hcp Au (space group P63/mmc); r2SCAN-L; V/N: 18.2 Å³ per atom [measured: volume 17.77 Å³/atom (diffraction)]
orthorhombic TaCoMo (space group Imma), 1/1 SL; r2SCAN; V/N: 14.6 Å³ per atom
hexagonal HfRuGe (space group P-6m2); MACE-MPA-0 (machine-learned potential); V/N: 16.7 Å³ per atom
AlGaTeSSe (space group Pc), 2 + 2 superlattice; PET-OMAD-S (machine-learned potential); V/N: 28.1 Å³ per atom
hexagonal SnTe2 (space group P63mc); SOGGA; V/N: 29.6 Å³ per atom
Ga4Se3STe2 (space group Cm); PBEsol; V/N: 27.4 Å³ per atom
monoclinic HfTiV6 (space group P21/m), 2/2 SL; PBEsol; V/N: 14.5 Å³ per atom
Hf2NiCu3Ga2 (space group P3m1); PBEsol; V/N: 14.6 Å³ per atom
CeAuGe (space group P63mc); MACE-MPA-0 (machine-learned potential); V/N: 22.7 Å³ per atom [measured: volume 22.79 Å³/atom (diffraction)]
triclinic ScGaNb2O8 (space group P-1), 2/2 SL; MACE-MPA-0 (machine-learned potential); V/N: 11.6 Å³ per atom
hexagonal Cu10AlIn (space group P-62m), 2/2 SL; MACE-MPA-0 (machine-learned potential); V/N: 12.9 Å³ per atom
orthorhombic VCrB2 (space group Amm2), 3/3 SL; PBEsol; V/N: 8.5 Å³ per atom
ZnCd5Se2Te4 (space group P3m1); Stillinger-Weber (force field); V/N: 30.9 Å³ per atom
LiNbO3-type ZnSnO3 (space group R3c); HSE06; V/N: 11.3 Å³ per atom
VSnO4 (space group Cmmm), 1 + 1 superlattice; MACE-MPA-0 (machine-learned potential); V/N: 11.4 Å³ per atom
tetragonal Sr4CuAuBi2 (space group P4/mmm), 1/1 SL; PBEsol; V/N: 30.2 Å³ per atom
orthorhombic YNiPtB2C (space group Cmme), 1/1 SL; r2SCAN; V/N: 11.8 Å³ per atom
BaZnSbF (space group P4/nmm); PBEsol; V/N: 23.4 Å³ per atom [measured: volume 24.08 Å³/atom (293 K, diffraction)]
monoclinic Ti2W2Co2CuAg (space group Pm), 1/1 SL; PBEsol; V/N: 13.9 Å³ per atom
tetragonal NbVRu4Zn2 (space group P4/mmm), 2/2 SL; PBEsol; V/N: 13.7 Å³ per atom
AgSb (space group Pmma); PBEsol; V/N: 21.9 Å³ per atom
tetragonal TaNbAu8Ag2 (space group P4/mmm), 2/2 SL; r2SCAN; V/N: 17.5 Å³ per atom
LaYAu2O4 (space group P-3m1), 1 + 1 superlattice; r2SCAN; V/N: 18.0 Å³ per atom
tetragonal Hf4ZnSn (space group P4/nmm), 2/2 SL; HSEsol; V/N: 20.5 Å³ per atom